HfVWC2 in R3m | GGA-PBEsol | resistivity times mean free path, ρλ (along c) 15.47 10⁻¹⁶ Ω m²
B2 CaCd in Pm-3m | DFT-LDA | bulk modulus 42 GPa
hexagonal Zr2RuN in P63/mmc | PET-MAD-S 1.6 (machine-learned potential) | shear modulus (Hill average) 85.62 GPa | Young's modulus (Hill average) 223.7 GPa | elastic constant C11 324.1 GPa | elastic constant C12 101.5 GPa | elastic constant C13 129.7 GPa | elastic constant C33 367.6 GPa
Mo3Ir in Pm-3n | GGA-PBEsol | density 13.22 g/cm³ | mean distance to the nearest neighbour 2.543 Å | lattice constant a 4.940 Å | mean distance from the Mo site to its 14 nearest neighbours 2.870 Å; vs lab value: a = 4.972 Å (Cr3Si type)
trigonal Ag2Ga3 in P-3m1 | PET-OMat-S (machine-learned potential) | elastic constant C44 6.34 GPa | Poisson's ratio (Hill average) 0.439 | longitudinal speed of sound in a polycrystal 3.244 km/s | transverse speed of sound in a polycrystal 1.071 km/s | elastic Debye temperature 135.0 K
trigonal InGaN2 in P3m1, (0001) biaxial strain, ε = -1.2% | GGA-PBE | hole mass (harmonic mean over directions) 0.167 m_e
BaScGeH in P3m1, on the lattice of BaAlGeH | r2SCAN0 | calculated band gap 2.45 eV
trigonal TiWSi in P3m1 | GGA-PBE | formation energy 0.04 eV/atom
hexagonal Ta2VN3 in P-62m | GGA-PBEsol | volume 10.7 Å³/atom
WSi3C4 in P3m1 | GGA-PBEsol | elastic constant C33 525.9 GPa | elastic constant C44 109.6 GPa | Poisson's ratio (Hill average) 0.237 | longitudinal speed of sound in a polycrystal 8.427 km/s | transverse speed of sound in a polycrystal 4.950 km/s | elastic Debye temperature 736.1 K
Ti2Mo in P-3m1 | GGA-PBEsol | density of states within about 0.2 eV of the Fermi level 1.266 states/eV per atom | mean Fermi velocity 2.774 10⁵ m/s | Drude plasma energy (mean over directions) 4.838 eV | Drude plasma energy (in the basal plane) 3.908 eV | Drude plasma energy (along c) 6.297 eV | resistivity times mean free path, ρλ (mean over directions) 8.014 10⁻¹⁶ Ω m²
tetragonal Ta2AgAl5 in P4/mmm | PET-OMAD-S (machine-learned potential) | bulk modulus 134 GPa
Ti2InC in P63/mmc, at 2.5 GPa | GGA-PBEsol | density of states within about 0.2 eV of the Fermi level 0.303 states/eV per atom
CuAu-ordered Ga2PAs, (001) biaxial strain, ε = +2.25% | GGA-PBEsol | transverse speed of sound in a polycrystal 3.154 km/s | elastic Debye temperature 371.9 K
cubic dicobalt phosphide (Co2P) in Fm-3m | GGA-PBEsol | formation energy -0.66 eV/atom; vs lab value: Co2P (Pnma): formation enthalpy -45 kcal/mol (298 K)
cubic indium(III) phosphide in F-43m, uniaxial strain ε = -3% along [001] | Vashishta (force field) | volume 25.1 Å³/atom; vs lab value: unstrained InP (F-43m): volume 25.27 Å³/atom (diffraction)